Rb₂CsSbF₆ (space group R3)
functional: SevenNet-0 (machine-learned potential)
volume per atom: 22.9 Å3/atom

Cs₃FrCl₄ (space group Cmmm)
functional: HSE
remark: without LO-TO splitting
ω_max(Γ): 132 cm-1

PtCuAl2 (space group I-4m2)
functional: r²SCAN
DOS within ~0.2 eV of E_F: 0.217 states/eV per atom
⟨v_F⟩: 8.561 10⁵ m/s
polarization-averaged intraband plasma energy: 6.118 eV
intraband plasma energy for polarisation parallel to the basal plane: 6.739 eV
c-axis unscreened plasma energy: 4.633 eV
orientationally averaged ρλ figure of merit: 14.43 10⁻¹⁶ Ω m²

rock-salt SnTe (space group Fm-3m)
functional: revPBE0
volume per atom: 32.4 Å3/atom
measured: volume = 31.45 Å³/atom (diffraction)

CdBa₂As₂ (space group Cmc2₁)
functional: r²SCAN
D_calc: 5.424 g cm⁻³
mean nearest-neighbour distance: 2.966 Å
a-axis length: 4.618 Å
b lattice parameter: 17.48 Å
c-axis length: 8.144 Å
mean bond length at the As site for 2-fold coordination: 2.839 Å
measured: a = 4.592, b = 17.405, c = 8.053 Å (single crystal, single-crystal X-ray diffraction, on the paper's own axes)

NiPt₂Fe (space group P4/mmm)
functional: GGA-PBEsol
volume per atom: 13.2 Å3/atom

Ca4TeSeF4 (space group Cmmm)
functional: mTASK
remark: doubtful
electron effective mass: 1.71 m_0

Zr₃As₄ (space group I-43d)
functional: r2SCAN+SOC
DOS within ~0.4 eV of E_F: 0.208 states/eV per atom

ReMoV₂ (space group F-43m)
functional: HSE
volume per atom: 13.9 Å3/atom

MgRb₂CsBr₅ (space group Immm)
functional: GGA-PBEsol
elastic Debye temperature θ_D: 143.6 K

SnAg₂Au (space group P4/mmm)
functional: r²SCAN
DOS within ~0.2 eV of E_F: 0.297 states/eV per atom
⟨v_F⟩: 11.56 10⁵ m/s
polarization-averaged intraband plasma energy: 8.070 eV
intraband plasma energy for polarisation parallel to the basal plane: 8.265 eV
c-axis unscreened plasma energy: 7.665 eV
orientationally averaged ρλ figure of merit: 9.708 10⁻¹⁶ Ω m²

Ga₂PAs (space group R-3m)
functional: mBJ
calculated min. direct gap: 1.580 eV
measured: GaP0.5As0.5 (alloy, F-43m): smallest direct gap = 2.04 eV (polycrystal, 1e+17 carriers per cm³, 300 K, electroreflectance)

ZnBeMgTe₃ (space group P3m1)
functional: r²SCAN
a-axis length: 4.278 Å
c-axis length: 10.68 Å
D_calc: 4.724 g cm⁻³
mean nearest-neighbour distance: 2.577 Å

Mo₃WS₆Te₂ (space group P3m1), +1.2% biaxial strain in the (0001) plane
functional: r2SCAN+SOC
calculated band gap: 0.33 eV

L21 Co₂TiSi
functional: HSE12
remark: doubtful
calculated band gap: 0.00 eV

SbAlF6 (space group R-3), on the lattice of IrAlF6
functional: HISS
calculated band gap: 6.10 eV

SnAl₂GaCo₄ (space group Pmmm)
functional: PBEsol+DMFT
largest screened d-shell local moment in the paramagnetic phase: 0.341 μ_B
largest instantaneous d-shell magnetic moment: 1.367 μ_B
mass enhancement m*/m: 1.631

MoW₃Si₈ (space group P4/mmm)
functional: PBEsol+DMFT
largest screened d-shell local moment in the paramagnetic phase: 0.007 μ_B
largest instantaneous d-shell magnetic moment: 1.660 μ_B
mass enhancement m*/m: 1.016

PdPtNi₂ (space group P4/mmm)
functional: SCAN
DOS within ~0.2 eV of E_F: 0.986 states/eV per atom
⟨v_F⟩: 3.631 10⁵ m/s
spin polarization around the Fermi energy: -63.27 %
maximum spin magnetic moment on a single atom: 0.975 μ_B

RhMo (space group P-6m2), on the lattice of RuRh
functional: r²SCAN
DOS within ~0.2 eV of E_F: 0.825 states/eV per atom
⟨v_F⟩: 5.366 10⁵ m/s

chalcostibite CuSbS₂, -0.8% biaxial strain in the (001) plane
functional: GGA-PBEsol
strain energy: 0.870 meV/atom
direction-averaged in-plane stress σ_ip (positive for tension): -0.882 GPa

RhPt₃ (space group P-6m2)
functional: r2SCAN+rVV10
volume per atom: 14.9 Å3/atom

Ta₂CO (space group P4/mmm)
functional: MACE-MPA-0 (machine-learned potential)
lowest optical-branch frequency at the BZ center (negative for an imaginary mode): 96.10 cm-1

Ga₄N₂PAs (space group Pm)
functional: PET-OMAD-S (machine-learned potential)
lowest optical-branch frequency at the BZ center (negative for an imaginary mode): 56.16 cm-1

Ag2AlAsS4 (space group P1), +2.4% biaxial strain in the (001) plane, other dimensions held
functional: GGA-PBEsol
strain energy: 7.468 meV/atom
direction-averaged in-plane stress σ_ip (positive for tension): 2.101 GPa

Ru₃TaB (space group Pm-3m)
functional: SevenNet-0 (machine-learned potential)
Voigt–Reuss–Hill shear modulus: 69.50 GPa
E_Hill: 191.3 GPa
C11: 435.0 GPa
C12: 170.2 GPa
C44: 43.76 GPa
Poisson's ratio from the Hill-averaged bulk and shear moduli: 0.377

CrB-type YGe (space group Cmcm), +3.6% shear strain between [010] and [100]
functional: LDA
lowest optical-branch frequency at the BZ center (negative for an imaginary mode): 108.6 cm-1

AgBaGe (space group P4/nmm)
functional: WC
volume per atom: 27.0 Å3/atom

BiNiLa (space group P6₃/mmc)
functional: GGA-PBEsol
lowest optical-branch frequency at the BZ center (negative for an imaginary mode): -67.28 cm-1

MgAgSr₂ (space group Amm2), on the lattice of Sr2AgZn
functional: r2SCAN+D3(BJ)
DOS within ~0.2 eV of E_F: 0.711 states/eV per atom
⟨v_F⟩: 4.195 10⁵ m/s

TaKO₃ (space group Cmmm)
functional: SevenNet-l3i5 (machine-learned potential)
formation energy: -2.64 eV/atom
measured: TaKO3 (perovskite, Pm-3m): formation enthalpy = -1408 kJ/mol (powder, calorimetry)

TaNbCo6Al4 (space group I4/mmm)
functional: WC
DOS within ~0.4 eV of E_F: 0.587 states/eV per atom